cristobalite-type boron arsenate, (100) slab by HSE06, as a correction to r2SCAN+rVV10 => HSE06 ionisation potential (IP) 11.29 eV, HSE06 electron affinity 4.45 eV
ordered Mg0.2Zn0.8O [P3m1, No. 156], (10-10) slab by HSE06, as a correction to r2SCAN+rVV10 (remark: from the mean of two faces 0.6 eV apart) => HSE06 ionisation potential (IP) 6.70 eV, depth of the HSE06 conduction band edge below the vacuum level at the most stable surface 3.94 eV; vs experiment: Mg0.2Zn0.8O (P63mc): electron affinity = 3.7 eV (film, UPS and UV-vis Tauc gap)